| Compound | Space group | Case | Method | Remark | Theoretical band gap [eV] | observed |
|---|---|---|---|---|---|---|
| cubic AlP | - | on the lattice of GaP | DFT (PBEsol) | - | 1.51 | unstrained AlP (zincblende, F-43m): band gap = 2.43 eV (300 K, indirect) |
| Zr3CN | R-3 | - | DFT (PBEsol) | - | 0.00 | - |
| CuGaO8W2 | P2, #3 | - | HSE03 | - | 1.28 | - |
| Br2K5N | P4/mmm, #123 | - | r2SCAN meta-GGA | - | 0.00 | - |
| wurtzite SZn | P63mc, #186 | +1% biaxial strain in the (0001) plane | PBEsol+D3(BJ) | - | 1.91 | unstrained SZn (2H, P63mc): band gap = 3.91 eV (2 K, gap at Gamma) |
| ordered PbSe0.5Te0.5 | Pm, #6 | -1.5% biaxial strain in the (010) plane | r2SCAN meta-GGA | - | 0.64 | unstrained PbSe0.5Te0.5 (alloy, Fm-3m): band gap = 0.3 eV (300 K, optical gap) |
| Li7Pb2 | Cmmm, #65 | +1.5% uniaxial strain along [100] | vdW-DF-C09 | - | 0.00 | - |
| 1T-RhTe2 | P-3m1 | -2.4% biaxial strain in the (0001) plane | DFT (PBEsol) | - | 0.00 | unstrained RhTe2 (pyrite type, Pa-3): band gap = 0 eV (a metal, no gap) |
| GeSb4Se4 | P-3m1, #164 | on the lattice of GeSb4Te4 | DFT-LDA | - | 0.00 | - |
| CsRbGa6 | Cm | +3.6% shear strain between [010] and [100] | PBE0@PBE | doubtful: the k-points may have missed a band edge, or a crossing of bands | 1.09 | - |
| As2O7Zn2 | C2/m, #12 | +1.5% biaxial strain in the (100) plane, other dimensions held | DFT (PBE) | - | 1.62 | - |
| LiMnS2 | R-3m, #166 | -1.5% biaxial strain in the (10-10) plane | DFT (PBE) | not the ground state | 0.00 | - |
| O2Zr | Pca21, #29 | +1.2% uniaxial strain along [001] | DFT (PBE) | - | 3.89 | unstrained O2Zr (phase not stated): band gap = 5.6 eV (nominal reported gap) |
| zinc-blende AlAs | F-43m | +1.2% uniaxial strain along [001] | PBE0@PBE | - | 2.74 | unstrained AlAs (F-43m): band gap = 2.16 eV (approximate) |
| In4NP2Sb | R3m, #160 | +0.5% biaxial strain in the (0001) plane | WC | - | 0.00 | - |
| HfPtS2Se2 | P-3m1, #164 | - | HSE06@PBE | - | 0.72 | - |